Compound, Symmetry, System, Method, Remark, Average volume per atom [Å3/atom], measured
pyrochlore Sc2Si2O7, Fd-3m, -, DFT (r2SCAN), -, 9.1, Sc2Si2O7 (C2/m): volume = 11.47 Å³/atom (diffraction)
trigonal In2NP, P3m1, "ordered, space group P3m1, 25% unlike pairs", PET-OMat-S (machine-learned potential), -, 21.0, -
rhombohedral Pb3HgS2Se2, R3m, -, DFT (r2SCAN), -, 34.2, -
fluorite-type strontium chloride, Fm-3m, -, HSE06+D3, -, 28.2, volume = 28.23 Å³/atom (diffraction)
rhombohedral AlBSb2, R3m, ε_biax = +0.75% in the (10-10) plane, MACE-MPA-0 (machine-learned potential), -, 24.0, -
tetragonal Ni9AuPb2, P4/mmm, -, DFT-PBEsol, -, 12.8, -
Sc3IrCu2Al3, P-62m, -, DFT-PBEsol, -, 16.7, -
monoclinic Sn7Se6Te, C2/m, -, PET-OMat-S (machine-learned potential), -, 28.5, -
rhombohedral Sn3Ge6C, R3m, -, DFT-PBEsol, -, 23.9, -
monoclinic Cu4SiGeTe6, Cm, ε_biax = -1.6% in the (100) plane, DFT (r2SCAN), -, 25.9, -
rhombohedral La5Y3Sb8, R-3m, ε_biax = +0.75% in the (0001) plane, PET-OMAD-S (machine-learned potential), -, 32.1, -
Cd7HgS7Se, R3m, -, Stillinger-Weber (force field), -, 25.2, -
orthorhombic Hf3PbO, Cmcm, -, DFT (r2SCAN), -, 18.1, -
CaInVF6, P312, +2% uniaxial strain along [0001], DFT-PBEsol, -, 17.5, -
TiMn4In, F-43m, -, MS-B86bl, doubtful, 16.4, -
orthorhombic GeBi3O7, C222_1, -, DFT (r2SCAN), -, 13.7, -